DFT results

We ran hybrid DFT (HSE06) on V₁₁Mo in Immm (under uniaxial strain of +1.5% in the [010] direction) and found that its electronic density of states near the Fermi level (within about 0.4 eV) is 1.185 states/eV per atom.
When Rb₂CdSnTe₄ in I4̄2m is calculated with DFT (PBEsol), the single-crystal elastic constant C13 is 8.43 GPa, the single-crystal elastic constant C33 is 44.45 GPa, the single-crystal elastic constant C44 is 7.41 GPa, the Poisson's ratio (Hill) is 0.273, the isotropic aggregate VP is 2.378 km s⁻¹ and the S-wave velocity of the polycrystalline material is 1.329 km s⁻¹.
We ran B3PW91 on geikielite (MgTiO₃) (under uniaxial strain of -1.5% in the [0001] direction) and found that its computed minimum direct energy gap is 5.628 eV. In the lab, unstrained MgTiO3 (geikielite, R-3) shows a band gap of 3.7 eV.
When Y₃PtCd₂ in P3̄m1 is calculated with hybrid DFT (HSE06), the electronic density of states near the Fermi level (within about 0.2 eV) is 0.457 states/eV per atom.
When BaAgNiAl₅ in C2/m is calculated with MACE-MPA-0 (machine-learned potential), the S-wave velocity of the polycrystalline material is 2.926 km s⁻¹ and the θD^el is 358.9 K.
When MnCo₈Pt₂Pd in Amm2 is calculated with DFT (r2SCAN), the volume is 12.4 Å3/atom.
We ran SevenNet-l3i5 (machine-learned potential) on MgO in Fm-3m and found that its isotropic aggregate VP is 8.766 km s⁻¹, its S-wave velocity of the polycrystalline material is 5.350 km s⁻¹ and its θD^el is 826.8 K. Experiment gives it a longitudinal speed of sound of 9.661 km/s, a transverse speed of sound of 6.03 km/s (295 K, Voigt-Reuss-Hill average of measured elastic constants) and a Debye temperature of 942 K (298 K, from elastic constants, sound velocities).
When InGaTe₃ in R3m is calculated with r2SCAN+D3(BJ), the enthalpy of formation is -0.28 eV per atom.
We ran DFT (PBEsol) on Be₂HgZn₂Te₅ in I4̄m2 and found that its computed electronic band gap is 1.09 eV.
When SiSn in I-4m2 is calculated with WC, the electronic density of states near the Fermi level (within about 0.2 eV) is 0.414 states/eV per atom and the Fermi-surface average of vF is 12.20 10⁵ m/s.
When In₇Te in Fm3̄m (under uniaxial strain of +0.75% in the [110] direction) is calculated with DFT (LDA) (remark: doubtful: the k-mesh, or the interpolation on it, may be too coarse), the electronic density of states near the Fermi level (within about 0.2 eV) is 0.380 states/eV per atom.
When Mo3CrAl2C2 in P3m1 is calculated with DFT (r2SCAN), the electronic density of states near the Fermi level (within about 0.2 eV) is 0.574 states/eV per atom.
We ran rVV10 on γ-glycine (C₂H₅NO₂) (at 2 GPa) (remark: doubtful) and found that its hole conductivity effective mass (directional harmonic mean) is 5.245 m0.
We ran TM on IrGe₂ in C2/m (remark: doubtful: it includes the strain energy of another functional's geometry) and found that its enthalpy of formation is -0.31 eV per atom.
When FePd₂Co₂Pt₄ in Cm is calculated with EAM (force field), the volume is 13.5 Å3/atom.
We ran DFT (PBEsol) on FePt₆Ni in P4/mmm ((001) biaxial strain, ε = -1%) and found that its computed electronic band gap is 0.00 eV.